formula & symmetry & case & theory & remark & result & experimental value \\
\hline
orthorhombic Ti2Sr2O3Se3 & Cmmm, no. 65 & at 4.5 GPa & DFT (PBE) & - & longest distance from O to its first shell of neighbours 1.935 Å; change in volume -4.501 % & - \\
GaAlBP3 & C2221 & - & revTPSS & - & theoretical smallest direct gap 1.455 eV & - \\
tetragonal Fe2K3Cl7 & I4/mmm, no. 139 & - & DFT (PBE) & doubtful & density of states within about 0.4 eV of the Fermi level 0.548 states/eV per atom; spin polarisation near the Fermi level -99.39 % & - \\
hexagonal MnNBr & P-6m2, no. 187 & at 2 GPa & rVV10 & not the ground state & lattice constant a 3.505 Å; lattice constant c 10.13 Å; density 4.588 g/cm³; mean distance to the nearest neighbour 2.119 Å; shortest distance from Mn to its first shell of neighbours 2.126 Å; longest distance from Mn to its first shell of neighbours 2.662 Å & - \\
fcc iridium & - & - & DFT (PBEsol) & - & volume 14.0 Å³ per atom & volume 14.15 Å³/atom (diffraction) \\
triclinic Ba3B6Ge2O16 & P-1, no. 2 & -1% biaxial strain in the (001) plane & PET-OMAD-S (machine-learned potential) & - & volume 11.6 Å³ per atom & unstrained Ba3B6Ge2O16 (P-1): volume 11.74 Å³/atom (293 K, diffraction) \\
YLuO3 & P63/mmc & -2.4% uniaxial strain along [0001] & DFT (PBEsol) & - & volume 14.3 Å³ per atom & - \\
trigonal SnMnBa2O6 & P-3m1, no. 164 & +0.5% uniaxial strain along [0001] & DFT (PBE) & - & mean transverse strain -0.049 % & - \\
Si2GeSn & Pmm2 & +2% biaxial strain in the (001) plane & PET-MAD-S 1.6 (machine-learned potential) & - & energy relative to the unstrained cell 6.474 meV/atom; mean in-plane stress, positive in tension 2.103 GPa & - \\
orthorhombic AlGaYN3 & Imm2, no. 44 & +1.6% biaxial strain in the (001) plane & DFT (PBEsol) & - & energy relative to the unstrained cell 7.224 meV/atom; mean in-plane stress, positive in tension 6.656 GPa & - \\
rhombohedral Sb2Se2Te & R-3m, no. 166 & +2% biaxial strain in the (0001) plane & GW (G₀W₀@PBE) & - & theoretical band gap 0.27 eV & - \\
scheelite hafnium germanate & - & +2.25% uniaxial strain along [110] & DFT (PBE) & - & lowest optical phonon at the zone centre (negative if imaginary) 128.8 cm⁻¹ & - \\
monoclinic Ga4CaO7 & C2/c, no. 15 & -3% uniaxial strain along [001] & GFN1-xTB (tight binding) & - & volume 13.1 Å³ per atom & unstrained Ga4CaO7 (C2/c): volume 13.36 Å³/atom (diffraction) \\
hexagonal lanthanum aluminum germanide (LaAlGe) & P-6m2, no. 187 & - & DFT (PBEsol) & doubtful & density of states within about 0.2 eV of the Fermi level 0.169 states/eV per atom & - \\
monoclinic TiZrPb2Se6 & Cm, no. 8 & - & r²SCANh & - & theoretical band gap 0.97 eV & - \\
cubic BiCuLi2 & Fm-3m, no. 225 & at 12 GPa & PET-MAD-S 1.6 (machine-learned potential) & - & lowest optical phonon at the zone centre (negative if imaginary) 77.42 cm⁻¹ & - \\
orthorhombic Sc4YN5 & Immm, no. 71 & +1.6% biaxial strain in the (001) plane & r2SCAN meta-GGA & - & longest distance from Sc to its first shell of neighbours 2.341 Å; strain normal to the (001) plane -0.694 % & - \\
monoclinic Al8Te2Se3S3 & Cm, no. 8 & - & PET-OMat-S+D3(BJ) (machine-learned potential) & - & bulk modulus 27 GPa & - \\
MoSSe & - & sheet, +3.6% uniaxial strain along a shortest lattice vector, other dimensions held & DFT (PBE) & - & theoretical band gap 1.18 eV & - \\
orthorhombic SiZrGe2O8 & Pmm2, no. 25 & - & PBE+D3(BJ) & - & density 4.965 g/cm³; mean distance to the nearest neighbour 1.848 Å; lattice constant a 2.973 Å; lattice constant b 3.599 Å; lattice constant c 12.27 Å; mean distance from the Si site to its 4 nearest neighbours 1.798 Å & - \\
CdH2O2 & - & two-dimensional (2D) nanosheet & LDA+U & - & mean electron effective mass 0.43 electron masses & - \\
orthorhombic ditantalum pentoxide (Ta2O5) & Cmmm, no. 65 & +1.5% uniaxial strain along [010] & DFT (PBEsol) & doubtful & mean electron effective mass 0.40 electron masses & - \\
trigonal ZnAgLaAs2 & P3m1, no. 156 & - & DFT (PBEsol) & without LO-TO splitting & highest zone-center phonon frequency 194 cm⁻¹ & - \\
orthorhombic ZnEuSiSe4 & Ama2, no. 40 & - & PET-OMat-S (machine-learned potential) & - & formation energy -0.96 eV per atom & - \\